Simulation summary

pyrite-type MnTe₂ in Pa-3 by r²SCAN => max. atomic moment 4.40 μ_B, magnetization 0.00 T, magnitude of the spin polarisation P at the Fermi energy 0.00 %, energetic preference for ferromagnetism over the lowest-lying alternative ordering -97 meV per magnetic atom; vs lab value: ordered moment = 5 μB (cubic, for Mn, 4.2 K)
Ca2MnIr3 in R-3m by r²SCAN => max. atomic moment 3.61 μ_B, magnetization 0.00 T, magnitude of the spin polarisation P at the Fermi energy 0.00 %, energetic preference for ferromagnetism over the lowest-lying alternative ordering -38 meV per magnetic atom
FeCo4 in I4/m by r²SCAN => max. atomic moment 2.99 μ_B, magnetization 2.20 T, magnitude of the spin polarisation P at the Fermi energy 63.8 %, energetic preference for ferromagnetism over the lowest-lying alternative ordering 318 meV per magnetic atom; vs lab value: Fe0.2Co0.8 (alloy): saturation moment per atom = 1.95 μB
Cu₂EuO₄ in I4₁/a by r²SCAN => max. atomic moment 6.11 μ_B, magnetization 1.03 T, magnitude of the spin polarisation P at the Fermi energy 100 %, energetic preference for ferromagnetism over the lowest-lying alternative ordering 11 meV per magnetic atom
AlV in Cmmm by r²SCAN => max. atomic moment 1.55 μ_B, magnetization 0.00 T, magnitude of the spin polarisation P at the Fermi energy 0.00 %, energetic preference for ferromagnetism over the lowest-lying alternative ordering -58 meV per magnetic atom
Mn3Sb5O9I3 in P-1 by r²SCAN+U+rVV10 => max. atomic moment 4.15 μ_B, magnetization 0.00 T, energetic preference for ferromagnetism over the lowest-lying alternative ordering -6 meV per magnetic atom
O₉SrV₄ in P4/n by r²SCAN+U (remark: the magnetic order is undecided) => max. atomic moment 0.70 μ_B, magnetization 0.00 T, energetic preference for ferromagnetism over the lowest-lying alternative ordering -3 meV per magnetic atom
Cs4AsH in Pmmm by HSE (remark: the magnetic order is undecided) => max. atomic moment 0.92 μ_B, magnetization 0.04 T, energetic preference for ferromagnetism over the lowest-lying alternative ordering 2 meV per magnetic atom
rutile O₂Pd by r²SCAN (remark: the magnetic order is undecided) => max. atomic moment 0.05 μ_B, magnetization 0.05 T, magnitude of the spin polarisation P at the Fermi energy 29 %, energetic preference for ferromagnetism over the lowest-lying alternative ordering 0.0 meV per magnetic atom
Li2IrF6 in P-31m by r²SCAN => max. atomic moment 0.51 μ_B, magnetization 0.00 T, energetic preference for ferromagnetism over the lowest-lying alternative ordering -5 meV per magnetic atom
Br₅CoCs₃ in Pnma by r²SCAN+U+rVV10 => max. atomic moment 2.59 μ_B, magnetization 0.00 T, energetic preference for ferromagnetism over the lowest-lying alternative ordering -1 meV per magnetic atom
F₆NbPb in C2/m by r²SCAN (remark: the magnetic order is undecided) => max. atomic moment 0.49 μ_B, magnetization 0.07 T, energetic preference for ferromagnetism over the lowest-lying alternative ordering 0.0 meV per magnetic atom
Cu₆NbO₈ in I422 by r²SCAN => max. atomic moment 0.45 μ_B, magnetization 0.00 T, magnitude of the spin polarisation P at the Fermi energy 0.00 %, energetic preference for ferromagnetism over the lowest-lying alternative ordering -40 meV per magnetic atom
AlCo₂Gd₂ in Immm by r²SCAN => max. atomic moment 7.27 μ_B, magnetization 1.58 T, magnitude of the spin polarisation P at the Fermi energy 31 %
B₂Co₂Ta in C2/m by r²SCAN => max. atomic moment 1.15 μ_B, magnetization 0.00 T, magnitude of the spin polarisation P at the Fermi energy 0.00 %, energetic preference for ferromagnetism over the lowest-lying alternative ordering -23 meV per magnetic atom
CoF₆Mg in C2/m by r²SCAN+U => max. atomic moment 0.87 μ_B, magnetization 0.00 T
C₂CrTi in R-3m by r²SCAN (remark: the magnetic order is undecided) => max. atomic moment 1.77 μ_B, magnetization 0.55 T, magnitude of the spin polarisation P at the Fermi energy 70 %, energetic preference for ferromagnetism over the lowest-lying alternative ordering 1 meV per magnetic atom
CrO₄Ti in P2₁/c by r²SCAN => max. atomic moment 1.77 μ_B, magnetization 0.39 T, energetic preference for ferromagnetism over the lowest-lying alternative ordering 9 meV per magnetic atom
CoHf₅Sn₃ in P6₃/mcm by r²SCAN => max. atomic moment 1.35 μ_B, magnetization 0.05 T, magnitude of the spin polarisation P at the Fermi energy 11 %, energetic preference for ferromagnetism over the lowest-lying alternative ordering 16 meV per magnetic atom
Mg2CoIr5B2 in P4/mbm by r²SCAN => max. atomic moment 2.30 μ_B, magnetization 0.00 T, magnitude of the spin polarisation P at the Fermi energy 0.00 %, energetic preference for ferromagnetism over the lowest-lying alternative ordering -19 meV per magnetic atom
Fe₆Ge₂Si in P-62m by r²SCAN => max. atomic moment 2.64 μ_B, magnetization 1.40 T, magnitude of the spin polarisation P at the Fermi energy 52 %, energetic preference for ferromagnetism over the lowest-lying alternative ordering 50 meV per magnetic atom
Ba₅O₁₀Ru₂ in P6₃/mmc by r²SCAN => max. atomic moment 1.43 μ_B, magnetization 0.00 T, energetic preference for ferromagnetism over the lowest-lying alternative ordering -43 meV per magnetic atom
rhombohedral BiFeO₃ in R3c by r²SCAN+U => max. atomic moment 3.89 μ_B, magnetization 0.00 T, energetic preference for ferromagnetism over the lowest-lying alternative ordering -210 meV per magnetic atom; vs lab value: ordered moment = 3.75 μB (R3c, for Fe); BiFeO3 (R3c): saturation magnetisation = 0.03213 T (298 K, weak ferromagnetism of thin film, fields up to 10 kOe, VSM)
AlB₂Fe₂ in Cmmm by r²SCAN => max. atomic moment 1.56 μ_B, magnetization 0.77 T, magnitude of the spin polarisation P at the Fermi energy 77 %, energetic preference for ferromagnetism over the lowest-lying alternative ordering 15 meV per magnetic atom; vs lab value: ordered moment = 1.4 μB (orthorhombic AlFe2B2 type, for Fe, neutron powder diffraction), net moment = 0.48 μB/atom (at 2 K, by magnetometry, on a single crystal)
Co₅MgTi₄ in R-3m by r²SCAN => max. atomic moment 1.34 μ_B, magnetization 0.27 T, magnitude of the spin polarisation P at the Fermi energy 91 %, energetic preference for ferromagnetism over the lowest-lying alternative ordering 57 meV per magnetic atom
F₆InMo in R-3 by r²SCAN+U (remark: the magnetic order is undecided) => max. atomic moment 1.77 μ_B, magnetization 0.30 T, energetic preference for ferromagnetism over the lowest-lying alternative ordering 0.0 meV per magnetic atom
Sb₂SnTi₅ in I4/mcm by r²SCAN (remark: the magnetic order is undecided) => max. atomic moment 0.10 μ_B, magnetization 0.04 T, magnitude of the spin polarisation P at the Fermi energy 16 %, energetic preference for ferromagnetism over the lowest-lying alternative ordering 1 meV per magnetic atom
Al3CrO6 in R3 by r²SCAN+U => max. atomic moment 2.42 μ_B, magnetization 0.00 T, energetic preference for ferromagnetism over the lowest-lying alternative ordering -2 meV per magnetic atom
Ru₄SiV₃ in P4/mmm by r²SCAN => max. atomic moment 1.18 μ_B, magnetization 0.27 T, magnitude of the spin polarisation P at the Fermi energy 58 %, energetic preference for ferromagnetism over the lowest-lying alternative ordering 19 meV per magnetic atom
CoFe in Fd-3m by r²SCAN => max. atomic moment 2.86 μ_B, magnetization 2.40 T, magnitude of the spin polarisation P at the Fermi energy 59 %, energetic preference for ferromagnetism over the lowest-lying alternative ordering 269 meV per magnetic atom; vs lab value: CoFe (Pm-3m): ordered moment = 2.9 μB (for Fe, ordered alloy, neutron diffraction and magnetometer); CoFe (phase not stated): saturation magnetisation = 2.4 T (298 K)
BaDy₂NiO₅ in Immm by r²SCAN+U (remark: 4f moments left out) => max. atomic moment 1.60 μ_B, magnetization 0.00 T, energetic preference for ferromagnetism over the lowest-lying alternative ordering -58 meV per magnetic atom
HfMn2 in P63/mmc by r²SCAN => max. atomic moment 3.20 μ_B, magnetization 0.00 T, magnitude of the spin polarisation P at the Fermi energy 0.00 %, energetic preference for ferromagnetism over the lowest-lying alternative ordering -231 meV per magnetic atom